{"formula": "orthorhombic BaI2", "sg": "Pnma", "case": "+4.5% biaxial strain in the (001) plane", "xc": "r²SCAN", "lowest optical phonon at the zone centre (negative if imaginary) [cm⁻¹]": 19.03}
{"formula": "trigonal Ta2Cr3CN4", "sg": "P3m1", "xc": "GGA-PBEsol", "magnetic moment [μB/atom]": 0.04}
{"formula": "tetragonal lead metastannate", "sg": "I4/m", "case": "-3% biaxial strain parallel to (001), zero out-of-plane strain", "xc": "GGA-PBEsol", "energy relative to the unstrained cell [meV/atom]": 9.243, "mean in-plane stress, positive in tension [GPa]": -2.614}
{"formula": "rock-salt ZrN", "sg": "Fm-3m", "lab value": "volume = 11.99 Å³/atom (diffraction)", "xc": "CHGNet 0.3.0 (machine-learned potential)", "volume [Å³/atom]": 12.3}
{"formula": "orthorhombic PtPdSi2", "sg": "Pmn2_1", "xc": "WC", "density of states within about 0.2 eV of the Fermi level [states/eV per atom]": 0.266}
{"formula": "HfO2", "sg": "P42/nmc", "lab value": "HfO2 (phase not stated): formation enthalpy = -1110 kJ/mol", "xc": "LDA", "remark": "doubtful: it includes the strain energy of another functional's geometry", "formation energy [eV/atom]": -3.87}
{"formula": "cubic Ta2MoGa", "sg": "Fm-3m", "xc": "PET-OMat-S (machine-learned potential)", "volume [Å³/atom]": 16.8}
{"formula": "tetragonal tungsten silicide", "lab value": "volume = 13.48 Å³/atom (diffraction)", "xc": "MACE-MPA-0 (machine-learned potential)", "volume [Å³/atom]": 13.5}
{"formula": "cubic TiRh3", "sg": "Pm-3m", "xc": "r²SCAN", "density of states within about 0.2 eV of the Fermi level [states/eV per atom]": 0.831, "mean Fermi velocity [10⁵ m/s]": 4.317}
{"formula": "rhombohedral Ge3SiO8", "sg": "R-3", "case": "uniaxial strain ∥ [1-100]: +1.6%", "xc": "rigid-ion Morse (force field)", "volume [Å³/atom]": 8.7}
{"formula": "hexagonal Bi2GaInS6", "sg": "P-6m2", "case": "uniaxial strain ∥ [0001]: -3%", "xc": "GGA-PBEsol", "lattice constant a [Å]": 4.302, "lattice constant c [Å]": 15.09, "density [g/cm³]": 5.459, "mean distance to the nearest neighbour [Å]": 2.522, "shortest distance from In to its first shell of neighbours [Å]": 2.484, "longest distance from In to its first shell of neighbours [Å]": 2.576}
{"formula": "hexagonal Ta2NbN3", "sg": "P-6", "case": "under biaxial strain of +2% in the (10-10) plane", "xc": "GGA-PBE", "energy relative to the unstrained cell [meV/atom]": 16.70, "mean in-plane stress, positive in tension [GPa]": 11.25}
{"formula": "Mg4Zn3O7", "sg": "R3m", "case": "at 4 GPa", "xc": "PBEsol+D3", "calculated band gap [eV]": 2.39}
{"formula": "tetragonal germanium oxide", "sg": "I4_1/amd", "lab value": "GeO2 (P42/mnm): static permittivity = 14.5 (single crystal, in the basal plane, infrared reflectance)", "xc": "GGA-PBEsol", "static dielectric constant": 11.7}
{"formula": "monoclinic InGa3Al4N8", "sg": "Cm", "case": "uniaxial strain ∥ [001]: +0.5%", "xc": "PET-OMAD-S (machine-learned potential)", "volume [Å³/atom]": 11.4}
{"formula": "Sc4In2GaAlN8", "sg": "Cm", "case": "+4.5% uniaxial strain along [010], other dimensions held", "xc": "LDA", "electron effective mass [m_e]": 0.43}
{"formula": "BiSbO4", "sg": "Cmmm", "case": "+0.8% biaxial strain in the (001) plane", "xc": "LDA", "hole mass (harmonic mean over directions) [m_e]": 0.693, "energy relative to the unstrained cell [meV/atom]": 1.420, "mean in-plane stress, positive in tension [GPa]": 1.978}
{"formula": "rock-salt NaF", "sg": "Fm-3m", "lab value": "volume = 12.44 Å³/atom (303 K, diffraction)", "xc": "GGA-PBE", "volume [Å³/atom]": 12.9}
{"formula": "monoclinic CdZn3F8", "sg": "C2/m", "xc": "LDA", "remark": "doubtful: it includes the strain energy of another functional's geometry", "formation energy [eV/atom]": -2.42}
{"formula": "InAlN2", "sg": "Cm", "case": "+3% uniaxial strain along [100], other dimensions held", "xc": "LDA", "electron effective mass [m_e]": 0.17}
{"formula": "monoclinic GaAl3B2As6", "sg": "Cm", "case": "under biaxial strain of -1% in the (001) plane", "xc": "LDA", "hole mass (harmonic mean over directions) [m_e]": 0.202}
{"formula": "rhombohedral AlIn3PSb3", "sg": "R3m", "xc": "r²SCAN", "bulk modulus [GPa]": 52}
{"formula": "rhombohedral GaInO3", "sg": "R3m", "xc": "r²SCAN", "remark": "doubtful: it includes the strain energy of another functional's geometry", "formation energy [eV/atom]": -1.62}
{"formula": "B3 aluminium arsenide", "case": "under biaxial strain of +2.25% in the (001) plane", "lab value": "unstrained AlAs (F-43m): volume = 22.67 Å³/atom (diffraction)", "xc": "PET-OMat-S (machine-learned potential)", "volume [Å³/atom]": 24.1}